Computed values

Q: What does rVV10 give for S substituting for N (site 1 of 2) in CoN2O2I (space group Pnma) (1 in 16) (remark: doubtful: the cell isn't fully relaxed)?
A: The calculated max. energy gap near E_F is 0.306 eV and the calculated ε(lowest unoccupied) − ε(highest occupied) is 0.306 eV.

Q: What does optB88-vdW give for F substituting for S in AgHS (space group C2/m) (1 in 16)?
A: The calculated max. energy gap near E_F is 0.546 eV and the calculated ε(lowest unoccupied) − ε(highest occupied) is 0.000 eV.

Q: What does DFT (LDA) give for vanadium incorporated on the W sublattice in Zr₃WN₆ (space group Cmc2₁) (1 in 4)?
A: The calculated max. energy gap near E_F is 1.470 eV and the calculated ε(lowest unoccupied) − ε(highest occupied) is 0.000 eV.

Q: What does GW (G₀W₀@r²SCAN) give for Rb₄SeTe (space group R3̄m)?
A: The calculated max. energy gap near E_F is 3.176 eV and the calculated ε(lowest unoccupied) − ε(highest occupied) is 3.176 eV.

Q: What does HISS give for a two-dimensional (2D) nanosheet of In₇GaSe₈?
A: The calculated max. energy gap near E_F is 2.626 eV and the calculated ε(lowest unoccupied) − ε(highest occupied) is 2.626 eV.

Q: What does DFT (PBEsol) give for Cu incorporated on the Ag sublattice in MgAg₂SiSe₄ (space group I4̄2m) (25% Cu)?
A: The calculated max. energy gap near E_F is 0.651 eV and the calculated ε(lowest unoccupied) − ε(highest occupied) is 0.651 eV.

Q: What does hybrid DFT (HSE06) give for Al substituting for Hg (site 2 of 2) in CdHg3Te4 (space group P-4m2) (1 in 12)?
A: The calculated max. energy gap near E_F is 0.339 eV and the calculated ε(lowest unoccupied) − ε(highest occupied) is 0.000 eV.

Q: What does HSE06+D3(BJ) give for a neutral Zn monovacancy (site 2 of 3) in MgZnSe₂ (space group P3m1) (36-atom cell) (remark: doubtful: the moment doesn't fit the electron count, so bands are partly filled on this k-mesh)?
A: The calculated max. energy gap near E_F is 2.172 eV, the calculated ε(lowest unoccupied) − ε(highest occupied) is 0.000 eV, the net magnetic moment of the simulation cell (spin only) is 1 Bohr magnetons and the max. atomic spin moment m_s is 0.411 Bohr magnetons.

Task: estimate the hybrid DFT (HSE06) result for Al substituting for Hg (site 2 of 2) in CuHgSeBr (space group Pmma) (1 in 8).
Answer: calculated max. energy gap near E_F 0.968 eV and calculated ε(lowest unoccupied) − ε(highest occupied) 0.000 eV

Task: estimate the hybrid DFT (HSE06) result for In₇AlP₄As₄ (space group Cmm2).
Answer: calculated max. energy gap near E_F 1.114 eV and calculated ε(lowest unoccupied) − ε(highest occupied) 1.114 eV

Q: What does HLE17 give for Cu incorporated on the Hf sublattice in HfGeO₄ (space group I4₁/a) (1 in 8)?
A: The calculated max. energy gap near E_F is 3.635 eV and the calculated ε(lowest unoccupied) − ε(highest occupied) is 0.065 eV.

Task: estimate the HSE06+D3(BJ) result for S substituting for O (next to 1 Se and 2 V) in H2VSeO5 (space group P-1) (1 in 20) (remark: doubtful).
Answer: calculated max. energy gap near E_F 3.287 eV

Task: estimate the DFT (r2SCAN) result for tetradymite-type Bi₂Te₂Se (space group R3̄m).
Answer: calculated max. energy gap near E_F 0.577 eV and calculated ε(lowest unoccupied) − ε(highest occupied) 0.577 eV
In experiments on it, the band gap is 0.3 eV (n-type).

Task: estimate the DD-RSH-CAM result for MnTiF6 (space group Fm-3m).
Answer: calculated max. energy gap near E_F 8.398 eV, calculated ε(lowest unoccupied) − ε(highest occupied) 8.398 eV and max. atomic spin moment m_s 4.569 Bohr magnetons

Task: estimate the DFT (r2SCAN) result for Na₂CdGeSe₄ (space group I4̄).
Answer: calculated max. energy gap near E_F 2.078 eV and calculated ε(lowest unoccupied) − ε(highest occupied) 2.078 eV

Task: estimate the DFT (r2SCAN) result for Ca3NSb (space group P63/mmc).
Answer: calculated max. energy gap near E_F 0.957 eV and calculated ε(lowest unoccupied) − ε(highest occupied) 0.957 eV

Task: estimate the DFT (r2SCAN) result for Se incorporated on the As sublattice in AlAs (space group P4₂/mnm) (1 in 16).
Answer: calculated max. energy gap near E_F 1.708 eV and calculated ε(lowest unoccupied) − ε(highest occupied) 0.000 eV
Experiment gives undoped AlAs (F-43m) a band gap of 2.16 eV.

Q: What does DFT (r2SCAN) give for Te substituting for Si in Al2SiO5 (space group Pnnm) (1 in 4)?
A: The calculated max. energy gap near E_F is 4.115 eV and the calculated ε(lowest unoccupied) − ε(highest occupied) is 4.115 eV.
As measured, undoped Al2SiO5 (andalusite, Pnnm) has a band gap of 9.2 eV (300 K, normal-incidence specular reflectance).

Q: What does DFT (r2SCAN) give for Ca₂VO₃ (space group C2/m)?
A: The calculated max. energy gap near E_F is 1.527 eV and the calculated ε(lowest unoccupied) − ε(highest occupied) is 1.527 eV.

Q: What does HISS give for Ba₄Bi₂O (space group P2₁/m)?
A: The calculated max. energy gap near E_F is 1.174 eV and the calculated ε(lowest unoccupied) − ε(highest occupied) is 1.174 eV.

Q: What does HLE17 give for neutral S on the Se site (site 2 of 4) in Sn₅S₆Se₄ (space group P3m1) (45-atom cell)?
A: The calculated max. energy gap near E_F is 0.976 eV and the calculated ε(lowest unoccupied) − ε(highest occupied) is 0.976 eV.
As measured, undoped SnS1.2Se0.8 (alloy, P-3m1) has a band gap of 1.71 eV (300 K, piezoreflectance).

Task: estimate the r²SCAN+D4 result for a neutral Br monovacancy in Cd₃AsCl₂Br (space group Pm) (28-atom cell).
Answer: calculated max. energy gap near E_F 1.085 eV and calculated ε(lowest unoccupied) − ε(highest occupied) 0.000 eV

Q: What does DD-r²SCANH give for Si incorporated on the Mo sublattice (4-fold site) in β′-MoO₃ (1 in 8)?
A: The calculated max. energy gap near E_F is 2.455 eV, the calculated ε(lowest unoccupied) − ε(highest occupied) is 2.455 eV, the net magnetic moment of the simulation cell (spin only) is 2 Bohr magnetons and the max. atomic spin moment m_s is 0.791 Bohr magnetons.
When undoped MoO3 (Pnma) is measured, the optical gap is 3.05 eV (direct edge, optical spectra).

Task: estimate the hybrid DFT (HSE06) result for Cl incorporated on the Ga sublattice in Ga₂Te₅ (space group I4/m) (1 in 8).
Answer: calculated max. energy gap near E_F 0.598 eV and calculated ε(lowest unoccupied) − ε(highest occupied) 0.000 eV
As measured, Ga2Te5 (I4/m) has a smallest direct gap of 1.36 eV (film, optical absorption corrected for scattering).

Task: estimate the PBEsol0 result for Bi substituting for Sb (next to 4 Ga) in Ga2AlSb3 (space group P31m) (1 in 18).
Answer: calculated max. energy gap near E_F 1.393 eV and calculated ε(lowest unoccupied) − ε(highest occupied) 1.393 eV

Task: estimate the HISS result for Ti incorporated on the Y sublattice in delafossite YCuO₂ (space group R3̄m) (1 in 7) (remark: doubtful).
Answer: calculated max. energy gap near E_F 3.649 eV
When undoped YCuO2 (phase not stated) is measured, the optical gap is 3.5 eV.

Task: estimate the hybrid DFT (HSE06) result for In incorporated on the Zn sublattice in Zn₂Sn₂PSb₃ (space group C2) (1 in 8).
Answer: calculated max. energy gap near E_F 0.352 eV and calculated ε(lowest unoccupied) − ε(highest occupied) 0.000 eV

Q: What does hybrid DFT (HSE06) give for Bi₂Fe₄SO₈ (space group Pm) (far pair) (remark: not the ground state)?
A: The calculated max. energy gap near E_F is 2.033 eV, the calculated ε(lowest unoccupied) − ε(highest occupied) is 2.033 eV, the net magnetic moment of the simulation cell (spin only) is 40 Bohr magnetons and the max. atomic spin moment m_s is 4.199 Bohr magnetons.

Q: What does M08-SO give for FeSi-type RuSi (space group P213)?
A: The calculated max. energy gap near E_F is 3.314 eV and the calculated ε(lowest unoccupied) − ε(highest occupied) is 3.314 eV.
When it is measured, the band gap is 0.31 eV (activated resistivity).

Task: estimate the DFT (LDA) result for a neutral O monovacancy in BaSnO₃ (space group R3̄) (40-atom cell).
Answer: calculated max. energy gap near E_F 1.723 eV and calculated ε(lowest unoccupied) − ε(highest occupied) 1.723 eV
Experimentally, undoped BaSnO3 (perovskite, Pm-3m) has a band gap of 3.1 eV.

Q: What does GW (G₀W₀@r²SCAN) give for Cd6STe5 (space group C222)?
A: The calculated max. energy gap near E_F is 1.299 eV and the calculated ε(lowest unoccupied) − ε(highest occupied) is 1.299 eV.

Q: What does DFT (PBEsol) give for calciotantite (CaTa₄O₁₁)?
A: The calculated max. energy gap near E_F is 3.621 eV and the calculated ε(lowest unoccupied) − ε(highest occupied) is 3.621 eV.
As measured, it has a band gap of 4.5 eV (optical transmission).